First-principles data

1. TiNb2Ru3 (P-3m1), (11-20) face, 8.8 Å slab: HSE (remark: doubtful) density of states within about 0.2 eV of the Fermi level 0.447 states/eV per atom
2. Pt4Au, (101) film, about 10 Å thick ({531} on the underlying cubic axes): r²SCAN work function 5.2 eV
3. CoNi3Pt4 (P1): HISS density of states within about 0.4 eV of the Fermi level 0.268 states/eV per atom, spin polarisation near the Fermi level -15.78 %, largest spin moment on one atom 2.388 μB
4. Zr4VC2N3 (Imm2), neutral v_Zr (site 4 of 4), vs. pure elements, 30 atoms/cell: GGA-PBEsol formation energy 3.9 eV
5. Ta4CoSi (P4/mcc), neutral He interstitial, 24-atom cell: GGA-PBEsol density of states within about 0.4 eV of the Fermi level 0.721 states/eV per atom
6. MgSiPAs (Cc), (010) face, 4.1 Å slab: HSE surface energy 0.7 J/m2
7. In3SeF7, neutral V_F (site 1 of 3) in a sheet, 33 atoms/cell: HSE (remark: doubtful) net spin moment of the cell 1 μB
8. BaHBr2 (P2/m), neutral Br vacancy (14-fold site), 32-atom cell, from the pure elements: SOGGA (remark: doubtful: it includes the strain energy of another functional's geometry) formation energy 4.1 eV
9. SrPb3 (Pm-3m): optB88-vdW calculated band gap 0.0 eV [observed: band gap 0 eV (a metal, no gap)]
10. MgHg3SeTe3 (R3m): r²SCAN formation energy -0.4 eV/atom
11. Hf2TiN (Immm), (010) face, 4.1 Å slab: MS0 work function 3.3 eV
12. scandium oxide (R-3c): MACE-MPA-0 (machine-learned potential) elastic constant C44 84.85 GPa, Poisson's ratio (Hill average) 0.282, longitudinal speed of sound in a polycrystal 8.461 km/s, transverse speed of sound in a polycrystal 4.662 km/s, elastic Debye temperature 676.5 K [observed: Sc2O3 (Ia-3): Poisson's ratio 0.288 (polycrystal, 99.8% dense, ultrasonic pulse-echo), longitudinal speed of sound 8.803 km/s (polycrystal, 99.8% dense, ultrasonic pulse-echo), transverse speed of sound 4.801 km/s (polycrystal, 99.8% dense, ultrasonic pulse-echo)]